Calculated properties

compound & symmetry & case & method & remark & result & measured \\
\hline
(010) CsCuAs surface & C2/m & film thickness 4.1 Å & r2SCAN+SOC & doubtful: it includes the strain energy of another functional's geometry & surface formation energy 0.6 J m-2 & - \\
Sr2Ni4SnAs3 & P-4m2 & bismuth atom occupying a tin lattice site (Bi_Sn), substituted fraction x = 1/4 & r²SCAN & - & density of states within about 0.4 eV of the Fermi energy 0.609 states/eV per atom & - \\
K2Ag2GeSe4 & Fddd & - & r²SCAN & - & unit-cell parameter a 6.657 Å; b-axis length 13.87 Å; length of lattice vector c 21.88 Å; crystal density 4.486 g/cm³; nearest-neighbor distance averaged over all atoms 2.627 Å; minimum nearest-neighbour distance 2.379 Å & a = 6.613, b = 13.776, c = 21.822 Å (on the paper's own axes); K2Ag2GeSe4 (orthorhombic): density = 4.56 g/cm³ (X-ray density) \\
In6Bi2SbSe3 & C2/m & - & PET-MAD-S 1.6 (machine-learned potential) & - & V/N 27 Å3/atom & - \\
(010) Pd4CuSn surface & C2/m & film thickness 17.2 Å & HSE06 & - & density of states within about 0.2 eV of the Fermi energy 0.323 states/eV per atom & - \\
YZr2Ga9 & P4/mmm & tantalum atom occupying a zirconium lattice site (Ta_Zr), substituted fraction x = 1/4 & r²SCAN & - & density of states within about 0.4 eV of the Fermi energy 0.371 states/eV per atom & - \\
Li2TlBiCl6 & R-3 & magnesium atom occupying a lithium lattice site (Mg_Li), substituted fraction x = 1/6 & GGA-PBEsol & - & net magnetic moment of the simulation cell (spin only) 1 μ_B; maximum local spin moment 0.381 μ_B & - \\
PtSeTe & P21/m & neutral Pt-on-Te antisite, 24-atom cell & MVS & - & density of states within about 0.4 eV of the Fermi energy 0.239 states/eV per atom & - \\
(100) FePt4 surface & I4/m & film thickness 12.2 Å & r²SCAN & - & nearest-neighbor distance averaged over all atoms 2.676 Å; slab thickness between the outermost nuclei 11.35 Å; minimum nearest-neighbour distance 2.635 Å & - \\
(11-20) HfZr2NbN4 surface & R-3m & film thickness 4.8 Å & r2SCAN+SOC & - & density of states within about 0.2 eV of the Fermi energy 0.624 states/eV per atom & - \\
SrCr2As2 & I4/mmm & - & r²SCAN & not the ground state & density of states within about 0.4 eV of the Fermi energy 0.545 states/eV per atom; DOS spin polarization near EF -19.64 %; maximum local spin moment 2.725 μ_B & ordered moment = 1.9 μB (polycrystal, for Cr, 12 K, neutron powder diffraction) \\
Cu3Sn & P63/mmc & - & GGA-PBEsol & - & E_f 0.0 eV per atom & Cu3Sn (ε): formation enthalpy = -31 kJ/mol (298 K) \\